r²SCAN+D4 gives spinel-type mercuric potassium cyanide a formation energy of 0.00 eV per atom. Measurements on K2Hg(CN)4 (Fd-3m) find a formation enthalpy of -32.2 kJ/mol.
GGA-PBEsol predicts that benitoite (BaTiSi3O9) has an isotropic shear modulus of 57.8 GPa, an isotropic Young's modulus of 149 GPa, an isotropic Poisson's ratio of 0.286, an elastic constant C11 of 185 GPa, an elastic constant C12 of 67.0 GPa and an elastic constant C13 of 81.8 GPa.
r²SCAN predicts that YMnO3 (YMO) (P63cm) has a formation energy of -3.04 eV per atom.
BLYP gives BaNiF4 (barium nickel tetrafluoride) (Cmc21) an electronic permittivity of 2.92.
HSE gives rock-salt cobalt monoxide (Fm-3m) (using the r²SCAN-D3 relaxed structure) (remark: D3 may have made this false; on the structure from r²SCAN+D3) an electronic permittivity of 4.92. As measured, CoO (Fm-3m) has an electronic permittivity of 4.98 (295 K, infrared reflectivity).
HSE gives SmNbO4 (C2/c) a static dielectric constant of 20.5. In the lab, SmNbO4 (C2/c) shows a static permittivity of 18.8 (ceramic, microwave frequency (GHz)).
revPBE+D3 predicts that cubic yttrium(III) oxide (Ia-3) has a bulk modulus of 141 GPa. Experiment gives it a bulk modulus of 147 GPa (C-type cubic bixbyite, powder, high-pressure XRD).
HSEsol gives EuTiO3 (europium titanium oxide) (Pm-3m) a bulk modulus of 209 GPa. When EuTiO3 (Pm-3m) is measured, the bulk modulus is 180.9 GPa (cubic perovskite, powder, 300 K, high-pressure x-ray diffraction).
BLYP predicts that 3C-carborundum (F-43m) has an isotropic shear modulus of 189 GPa, an isotropic Young's modulus of 430 GPa, an isotropic Poisson's ratio of 0.138, an elastic constant C11 of 378 GPa, an elastic constant C12 of 108 GPa and an elastic constant C13 of 108 GPa. Experiment gives it a shear modulus of 192 GPa (zinc blende (3C, beta), quoted earlier experiment), a Young's modulus of 410 GPa (beta, ceramic, sintered), a Poisson's ratio of 0.17 (3C, 298 K, isotropic aggregate average from single-crystal elastic constants), a C11 of 390 GPa (cubic) and a C12 of 142 GPa (β, single crystal, 298 K).
AM05 gives hexagonal hafnium diboride an isotropic shear modulus of 259 GPa, an isotropic Young's modulus of 587 GPa, an isotropic Poisson's ratio of 0.135, an elastic constant C11 of 630 GPa, an elastic constant C12 of 68.0 GPa and an elastic constant C13 of 136 GPa. In the lab, it shows a shear modulus of 228 GPa, a Young's modulus of 480 GPa (hexagonal) and a Poisson's ratio of 0.118.
r²SCAN0 predicts that Ba6Al4(B6O13)(B6O14)(BO3)2 (P-1) has a lattice constant a of 6.992 Å, a lattice constant b of 13.873 Å, a lattice constant c of 14.688 Å, a cell angle α of 86.71 degrees, a cell angle β of 88.99 degrees and a cell angle γ of 83.50 degrees.
rev-vdW-DF2 predicts that barium manganese antimonide (BaMn2Sb2) (I4/mmm) (remark: in its own antiferromagnetic order) has a magnetic moment of 0.00 μB per atom.
vdW-DF3-opt2 gives AsSeI (P21/c) (remark: it relaxed far from the starting structure) a volume of 28.6 Å³ per atom. As measured, it has a volume of 30.09 Å³/atom (diffraction).
GGA-PBE gives Ta2AlC MAX phase (P63/mmc) (remark: the same as without the splitting, since it is a metal in PBE) a highest phonon at Γ with LO-TO splitting of 660 cm⁻¹.
revTPSS predicts that Cs2HgCl4 (caesium tetrachloromercurate) (Pnma) has a volume of 38.8 Å³ per atom. Experimentally, Cs2HgCl4 (Pnma) has a volume of 35.38 Å³/atom (diffraction).
r²SCAN gives Bi12GeO20 (I23) an electronic permittivity of 5.67.
HSE gives Y-211 (Y-211) (remark: of the electrons alone, at long wavelengths) a refractive index of 2.04 and a birefringence of 0.0534.
revPBE+D3 predicts that Lu (lutecium) (P63/mmc) has an elastic constant C33 of 102 GPa, an elastic constant C44 of 34.3 GPa and an elastic constant C66 of 35.1 GPa. When Lu (P63/mmc) is measured, the C33 is 80.9 GPa (single crystal), the C44 is 26.79 GPa (hcp, single crystal, 300 K, adiabatic) and the C66 is 29.12 GPa (hcp, single crystal, 77.2 K).
vdW-DF3-opt2 gives B1 potassium bromide a lattice constant a of 6.534 Å. In the lab, it shows a = 6.59 Å (rock salt, single crystal, X-ray diffraction).
r²SCANh predicts that Nd2Te3 (neodymium sesquitelluride) (Pnma) (remark: 4f levels left out) has a theoretical least direct gap of 0.60 eV. In experiments on Nd2Te3 (Th3P4 type, I-43d), the band gap is 0.6 eV.
GGA-PBE predicts that NbBr5 (niobium(V) bromide) (P-1) has a lattice constant a of 7.325 Å, a lattice constant b of 7.863 Å, a lattice constant c of 10.278 Å, a cell angle α of 109.75 degrees, a cell angle β of 90.41 degrees and a cell angle γ of 116.48 degrees.
vdW-DF2 predicts that NaCl-type tin monotelluride has a lattice constant a of 6.672 Å. Measurements on SnTe (Fm-3m) find a = 6.319 Å (NaCl type, 300 K).
r²SCANh predicts that pyrite-type osmium(IV) sulfide (structure relaxed at the r²SCAN level) has a theoretical least direct gap of 1.07 eV.
HSEsol gives PbAlO(BO3) (Pnma) a lattice constant a of 7.012 Å, a lattice constant b of 5.705 Å and a lattice constant c of 7.939 Å. As measured, PbAlO(BO3) (Pnma) has a = 6.921, b = 5.713, c = 8.021 Å (diffraction, on the paper's own axes).
r²SCAN+D3 predicts that alpha-Cs3Sb2Cl9 (P321) has a volume of 32.6 Å³ per atom. Experimentally, it has a volume of 33.68 Å³/atom (diffraction).
B3LYP gives gadolinium ferrite perovskite a static dielectric constant of 33.7.
AM05 gives HoAu3 (Pmmn) a formation energy of -0.73 eV per atom.
rev-vdW-DF2 gives potassium copper niobium sulfide (K2CuNbS4) (Fddd) a volume of 25.7 Å³ per atom. As measured, it has a volume of 26.50 Å³/atom (diffraction).
HISS predicts that BaMn2As2 (barium manganese arsenide) (I4/mmm) (structure relaxed at the r²SCAN level) has a theoretical least direct gap of 1.59 eV.
HSE06+D3 gives Na3WO4Cl (P4/nmm) a theoretical least direct gap of 6.41 eV.
r²SCAN+D3 predicts that LaCuOTe (lanthanum copper oxytelluride) (P4/nmm) has a volume of 20.1 Å³ per atom.
revTPSS predicts that SrMg3SiN4 (I41/a) has a formation energy of -1.06 eV per atom.